Simulation summary

At the r2SCAN level, B20-type MnGe ([001] axis strained uniaxially by -1.5%) shows a net magnetization of 1.1 μB/atom. Measurements on unstrained MnGe (B20, P213) find a saturation moment per atom of 0.95 μB (in a saturating field, 5 K, approximate; field-induced technical saturation above about 13 T, helimagnet, magnetization curves).

At the PBEsol level, tetragonal UNi₂B₂C in I4/mmm, No. 139 shows a net magnetization of 0.0 μB/atom.

At the HSE06 level, tetragonal Hf₃VCo₄ in P4/mmm, No. 123 ((001) plane strained biaxially by -1%) shows a net magnetization of 0.6 μB/atom.

At the HSE06 level, monoclinic Li₄Co₇O₁₆ in P2₁, No. 4 shows a net magnetization of 0.4 μB/atom.

At the AM05 level, rhombohedral NiAu in R3̄m, No. 166 shows a net magnetization of 0.2 μB/atom.

At the HSE06 level, trigonal Nb₂MoReSe₈ in P3m1, No. 156 (at the lattice parameters of Nb₂MoReS₈) (remark: doubtful: the cells may be in different spin or electronic states, so their differences needn't come from the stated change) shows a net magnetization of 0.1 μB/atom.

According to PBEsol, Heusler Cu₂MnSn (ferromagnetic alignment) has a net magnetization of 0.9 μB/atom. When Cu2MnSn (Fm-3m) is measured, the saturation moment per atom is 1.028 μB (saturation magnetisation).

According to PBEsol, tetragonal AlMn in P4/mmm, No. 123 ((001) plane strained biaxially by -1.2%) (remark: not the ground state) has a net magnetization of 0.0 μB/atom.